Computed values

DFT (PBE) run on In10Ta3Hf9 (C2/m, #12) finished: formation energy = -0.06 eV atom⁻¹
DFT (r2SCAN) run on SnAgSc (P-62m, #189) finished: unit cell dimension a = 7.152 Å, lattice parameter c = 4.328 Å; vs experiment: a = 7.082, c = 4.339 Å (293 K, diffraction)
HSE06@PBE run on Ge2Si(100) slab (C2/m, #12), 11.9 Å slab, dangling bonds saturated with H finished: computed energy gap = 1.55 eV
r²SCAN+D3(BJ) run on AgScP2S6 (P-31c, #163), Hf on the Sc site (Hf_Sc), 1/4 substitution (remark: doubtful) finished: cell spin magnetic moment = 1 μB, largest atomic spin magnetic moment = 0.401 μB
DFT (PBE) run on RuNiSi2 (Pmn21), (010) surface, 10.9 Å film finished: surface energy per unit area = 2.66 J/m^2
DFT (r2SCAN) run on Si4C3Ge (Pmm2, #25), neutral Ge-on-Si antisite defect (Ge_Si) (next to 2 C), 32-atom host supercell, chemical potentials taken from the elemental phases finished: defect formation enthalpy ΔHf = 0.45 eV
DFT (PBEsol) run on rutile CrO2(001) slab, slab thickness = 7.2 Å finished: workfunction = 5.95 eV
DFT (PBEsol) run on InScN2(11-20) slab (R-3m, #166), slab thickness = 9.9 Å (remark: doubtful: it includes the strain energy of another functional's geometry) finished: surface energy per unit area = 2.14 J/m^2
SevenNet-l3i5 (machine-learned potential) run on FeMnVTi (P4mm, #99) finished: Hill-averaged shear modulus GH = 37.36 GPa, E_VRH = 105.1 GPa, elastic stiffness constant C11 = 273.3 GPa, elastic stiffness constant C12 = 153.2 GPa, elastic stiffness constant C13 = 135.6 GPa, elastic stiffness constant C33 = 299.2 GPa
PBE+D3(BJ) run on WMoS3Se (Cm), sheet, 1 layer finished: computed direct band gap = 1.781 eV
SevenNet-l3i5 (machine-learned potential) run on AgLi2Ge (R-3m, #166) finished: mean atomic volume = 15.6 Å^3/atom; vs experiment: volume = 15.20 Å³/atom (150 K, diffraction)
DFT (PBEsol) run on InSc3N4 (Pmmm, #47), Al on the In site (Al_In), 1/4 substitution finished: unit cell dimension a = 3.181 Å, unit-cell parameter b = 4.498 Å, lattice parameter c = 6.318 Å, ⟨dNN⟩ (dopant site, 6-fold coordination) = 2.156 Å, relative variation of the volume per atom = -2.195 %
DFT (LDA) run on PbCsBr3(010) slab (Pnma, #62), slab thickness = 4.5 Å finished: surface energy per unit area = 0.19 J/m^2
DFT (r2SCAN) run on ZnHgSeTe(11-20) slab (P3m1, #156), slab thickness = 8.6 Å finished: VBM depth below vacuum = 5.68 eV
HSE06@PBE run on Na2PtO2 (Immm) finished: computed direct band gap = 3.301 eV
DFT (PBE) run on NbTiN2(001) slab (I4_1/amd, #141), slab thickness = 6.4 Å finished: mean density of states in a window of roughly ±0.2 eV centred on EF = 0.531 states/eV per atom